First-principles data

Within r2SCANh, an arsenic substitutional on sulfur (site 2 of 3) in ZrHf2S6 in P-3m1 (sublattice concentration 1/24) (remark: doubtful) is found to have a total spin moment per cell of 0.000 μB and a maximum atom-resolved spin moment of 0.000 μB.
Within GGA-PBEsol, an atomically thin sheet of Ge2SiH (chlorine replacing the outermost hydrogen) is found to have a VBM depth below vacuum of 5.81 eV.
Within HSE06@PBE, an atomically thin sheet of rhombohedral bismuth iodide (2-layer) is found to have a calculated E_gap of 3.14 eV. In experiments on BiI3 (6-layer polytype, R-3), the band gap is 2.8 eV (film, 1 layer, scanning tunnelling spectroscopy).
An atomically thin sheet of Pt3SeS5 in R3 (number of layers: 1) was studied in r2SCAN+rVV10 (remark: doubtful), where its CBM depth below vacuum equals 4.71 eV.
Within PBE+SOC, AgCoAs4 in R-3m is found to have a DOS near EF (about ±0.4 eV) of 0.477 states/eV per atom.
GeBi2Se2Te2 in R3m was studied in DFT-LDA, where its Hill shear modulus equals 27.72 GPa, its Hill-averaged Young's modulus equals 68.81 GPa, its elastic stiffness constant C11 equals 93.51 GPa, its elastic stiffness constant C12 equals 24.37 GPa, its elastic stiffness constant C13 equals 29.75 GPa and its elastic stiffness constant C33 equals 54.47 GPa.
Within MACE-MPA-0 (machine-learned potential), a neutral nickel-on-iron antisite in NiCoFe in P3m1 (relative to the pure elements, supercell of 27 atoms) is found to have an E_f of -0.21 eV.
The (001) face of MoPt2-type Pt2V (t_film = 4.2 Å) was studied in WC, where its DOS near EF (about ±0.2 eV) equals 1.880 states/eV per atom.
Within r²SCAN, an atomically thin sheet of bismuth telluride chloride (BiTeCl) in P6_3mc (2-layer) (remark: doubtful) is found to have a CBM depth below vacuum of 3.87 eV.
Tl2RbCsCl6 in F-43m was studied in PBEsol+D3 (remark: doubtful: it includes the strain energy of another functional's geometry), where its mixing energy relative to CsTlCl3 and RbTlCl3 in the Fm-3m structure equals 0.058 meV/atom.
Within LAK, Ir7Sc4Si6 in Im-3m is found to have a DOS near EF (about ±0.4 eV) of 0.398 states/eV per atom.
LiSbSe2 in Cm was studied in PET-MAD-S 1.6 (machine-learned potential), where its atomic volume equals 24.4 Å³ per atom.